Calculations on MgLa2Y [P4mm] (-1.6% biaxial strain in the (001) plane) with MACE-MPA-0 (machine-learned potential) yield a min. optical phonon freq. at Γ (imag. as negative) of 62.36 cm^-1.
Calculations on half-Heusler PdTiGe (-0.75% biaxial strain in the (110) plane) with revPBE0 yield a volume of 17.2 Å3/atom. When unstrained PdTiGe (P-62m) is measured, the volume is 15.52 Å³/atom (293 K, diffraction).
With DFT-PBEsol, we obtain for ZnPdLa2As2O2 [P-4m2] (-0.8% uniaxial strain along [100]) a volume of 18.1 Å3/atom.
With DFT-PBEsol, we obtain for NbLaCa2O6 [R3] an elastic stiffness c13 of 79.24 GPa, an elastic stiffness c33 of 149.5 GPa, an elastic stiffness c44 of 47.08 GPa, a ν_VRH of 0.322, a polycrystalline longitudinal sound velocity of 6.245 km s⁻¹ and a transverse acoustic velocity vT in polycrystalline form of 3.198 km s⁻¹.